At the GW (G₀W₀@r²SCAN) level, O replacing F (O_{F}) in rutile MgF2 [P42/mnm, tetragonal] (12.5% O) shows a theoretical widest gap near the Fermi level of 6.458 eV and a theoretical gap between filled and empty levels of 6.458 eV. In experiments on undoped MgF2 (P42/mnm), the band gap is 12.0 eV.
At the DSH level, Sn replacing In (Sn_{In}) (next to 4 P) in Al5In2P4Sb3 [Cm, monoclinic] (10% Sn) shows a theoretical widest gap near the Fermi level of 0.642 eV, a theoretical gap between filled and empty levels of 0.642 eV, a net spin moment of the cell of 1 μB and a largest spin moment on one atom of 0.163 μB.
At the DFT-HSE06 level, Pb replacing Al (Pb_{Al}) (site 1 of 2) in Al4SrO7 [C2/c, monoclinic] (1 in 16) shows a theoretical widest gap near the Fermi level of 2.420 eV, a theoretical gap between filled and empty levels of 1.630 eV, a net spin moment of the cell of 1 μB and a largest spin moment on one atom of 0.263 μB. When Al4SrO7 (C2/c) is measured, the optical gap is 5.11 eV (powder, doped with 15% Dy3+, combustion synthesis, UV absorption).
At the r²SCAN+rVV10 level, a neutral Y vacancy defect (v_{Y}) in Sn2AgYSe4 [P2/m, monoclinic] (32-atom cell) shows a theoretical widest gap near the Fermi level of 0.740 eV and a theoretical gap between filled and empty levels of 0.000 eV.
According to RS-DDH, HPbOI [Pnma] has a theoretical widest gap near the Fermi level of 4.018 eV and a theoretical gap between filled and empty levels of 4.018 eV.
At the PBE0 level, cubic CdCsCl3 [Pm-3m, cubic] shows a theoretical widest gap near the Fermi level of 3.585 eV and a theoretical gap between filled and empty levels of 3.585 eV. In the lab, CdCsCl3 (P63/mmc) shows an optical gap of 4.75 eV (optical absorption).
According to DFT (LDA), SnTiHfS6 [P3m1, trigonal] has a theoretical widest gap near the Fermi level of 0.379 eV and a theoretical gap between filled and empty levels of 0.379 eV.
At the DFT-HSE06 level, Sn replacing In (Sn_{In}) (site 2 of 2) in In2Sc3YN6 [Pm, monoclinic] (1 in 4) shows a theoretical widest gap near the Fermi level of 2.096 eV and a theoretical gap between filled and empty levels of 0.000 eV.